DFT results

TaP in P63/mmc, pressure: 2.5 GPa by MACE-MPA-0 (machine-learned potential) (remark: without LO-TO splitting) -> highest Γ-point phonon frequency 390 cm-1 [measured: TaP (I41md) at ambient pressure: highest zone-centre phonon 411 cm⁻¹ (single crystal, Raman at room temperature)]
hcp Ti, ε_biax = -2.4% in the (0001) plane by LDA (remark: without LO-TO splitting) -> highest Γ-point phonon frequency 221 cm-1
Li6Se2ClI in P4/mmm by PBE (remark: without LO-TO splitting) -> highest Γ-point phonon frequency 543 cm-1
wurtzite GaN in P63mc, +0.5% uniaxial strain along [11-20] by PBEsol (remark: without LO-TO splitting) -> highest Γ-point phonon frequency 677 cm-1 [measured: unstrained GaN (P63mc): highest zone-centre phonon 692 cm⁻¹ (300 K, inelastic x-ray scattering)]
delta-MoC by r²SCAN (remark: without LO-TO splitting) -> highest Γ-point phonon frequency 324 cm-1
NiAs-type NiTe in P63/mmc, +0.5% biaxial strain in the (0001) plane by PW91 (remark: without LO-TO splitting) -> highest Γ-point phonon frequency 164 cm-1
Sn3C2Ge in I-4m2 by PET-MAD-S 1.6 (machine-learned potential) (remark: without LO-TO splitting) -> highest Γ-point phonon frequency 576 cm-1
Li6ZnO4 in P42/nmc, ε_biax = +1.5% in the (001) plane by RPBE (remark: without LO-TO splitting) -> highest Γ-point phonon frequency 664 cm-1
Sn2GeSi in P3m1, ε_biax = -0.75% in the (0001) plane by GFN1-xTB (tight binding) (remark: without LO-TO splitting) -> highest Γ-point phonon frequency 359 cm-1
TiSn3Se8 in R-3m by SevenNet-0 (machine-learned potential) (remark: without LO-TO splitting) -> highest Γ-point phonon frequency 200 cm-1
ZrGeO4 in Cmmm, pressure: 3 GPa by PBEsol (remark: without LO-TO splitting) -> highest Γ-point phonon frequency 798 cm-1 [measured: ZrGeO4 (I41/a) at ambient pressure: highest zone-centre phonon 802 cm⁻¹ (powder, Raman spectroscopy)]
InBSb2 in R3m by PBEsol (remark: without LO-TO splitting) -> highest Γ-point phonon frequency 514 cm-1